DFT results

Compound & Symmetry & System & Theory & Remark & Atomic volume [Å3/atom] & observed \\
\hline
NaBi2TaO6 & R3 & R3 order with 29% unlike pairs & r2SCAN & - & 14.3 & - \\
monoclinic CsCuAs & C2/m & (100) plane strained biaxially by -1% & HSE12s & - & 31.7 & - \\
orthorhombic Hf$_{2}$ZnAl & Pmmm & - & HSE12 & - & 18.5 & - \\
orthorhombic Hg$_{2}$SnSiP$_{4}$ & Fmm2 & - & r2SCAN & - & 23.2 & - \\
Cr3Au5 & Cmmm & at 2 GPa & PET-OMat-S (machine-learned potential) & not the ground state & 16.9 & - \\
rhombohedral MgMn$_{4}$Ga$_{3}$ & R$\bar{3}$m & - & r2SCAN & - & 15.0 & - \\
monoclinic Cd$_{2}$SnSe$_{3}$S & Cm & 67% unlike-species pairs, Cm ordering & PET-OMAD-S (machine-learned potential) & - & 28.0 & - \\
tetragonal Ru$_{2}$PtAl$_{3}$ & P4/mmm & - & TPSS & - & 13.7 & - \\
rhombohedral CsRb$_{2}$Ag$_{3}$As$_{2}$ & R$\bar{3}$m & (0001) plane strained biaxially by -4.5% & r2SCAN & - & 29.3 & - \\
Al4B2As5Sb & P3m1 & - & SevenNet-0 (machine-learned potential) & - & 20.9 & - \\
tetragonal TaNb$_{6}$ & I4/mmm & (001) plane strained biaxially by +2.4% & GFN1-xTB (tight binding) & - & 19.2 & - \\
orthorhombic Gd$_{3}$Pd$_{6}$Sb$_{5}$ & Pmmn & - & PBE+U & - & 21.5 & - \\
AgAl2Se4 & P-42m & - & r2SCAN+D4 & - & 25.0 & - \\
C15 NbCo2 & Fd-3m & +3% uniaxial strain along [001] & TM & - & 12.5 & unstrained NbCo2 (Fd-3m): volume = 12.95 Å³/atom (diffraction) \\
cubic HfV & Pm$\bar{3}$m & all spins aligned parallel & r2SCAN & doubtful & 18.7 & - \\
trigonal Ta$_{3}$CrW$_{2}$C$_{3}$ & P3m1 & - & PBEsol & - & 12.5 & - \\
K2Li4SbAs & Pmm2 & +2.25% biaxial strain in the (001) plane & HSE06 & - & 26.1 & - \\
monoclinic Sb$_{3}$Al$_{5}$PAs$_{7}$ & Pm & - & r2SCAN & - & 25.2 & - \\
cubic Co$_{7}$Sn & Fm$\bar{3}$m & under uniaxial strain of +0.8% in the [110] direction & LAK & doubtful & 12.9 & - \\
hexagonal Mn$_{5}$Pd & P$\bar{6}$2m & - & HSE06 & - & 10.9 & - \\
C6H7N3O3 & P21/c & +1.6% biaxial strain in the (001) plane & r2SCAN+D3(BJ) & - & 9.0 & unstrained C6H7N3O3 (P21/c): volume = 9.12 Å³/atom (100 K, diffraction) \\
triclinic C$_{16}$H$_{11}$ClO & P1 & - & r2SCAN+rVV10 & - & 9.8 & volume = 10.22 Å³/atom (100 K, diffraction) \\
orthorhombic Cr$_{4}$CoNiB$_{4}$ & Pmmm & (100) plane strained biaxially by +1% & MACE-MPA-0 (machine-learned potential) & - & 8.8 & - \\
rhombohedral HfTiNi$_{2}$Si$_{2}$ & R3m & (0001) plane strained biaxially by -1.5% & HSE06 & - & 14.6 & - \\
rhombohedral Ni$_{3}$Cd$_{4}$ & R$\bar{3}$m & - & r2SCAN & - & 18.0 & - \\
hexagonal BSe & P6$_{3}$/mmc & - & rev-vdW-DF2 & - & 13.4 & - \\
monoclinic C$_{12}$H$_{32}$N$_{2}$O$_{9}$ & C2 & - & r2SCAN+D3(BJ) & - & 7.8 & volume = 8.25 Å³/atom (120 K, diffraction) \\
tetragonal Nb$_{5}$In$_{11}$ & P4mm & - & r2SCAN & - & 20.5 & - \\
triclinic Zn$_{2}$Sn$_{2}$BiAsSb$_{2}$ & P1 & under uniaxial strain of -1.2% in the [001] direction & PBEsol & - & 30.0 & - \\
trigonal Hg$_{3}$SiS$_{2}$F$_{6}$ & P$\bar{3}$m1 & - & r2SCAN+D3(BJ) & - & 17.2 & - \\
tetragonal SrCaF$_{4}$ & P4/mmm & (001) plane strained biaxially by -3% & r2SCAN & - & 14.2 & - \\
trigonal MoW$_{3}$SSe$_{7}$ & P3m1 & - & GFN1-xTB (tight binding) & doubtful: it relaxed to a cell whose proportions differ from the given one's by over 8% & 18.7 & - \\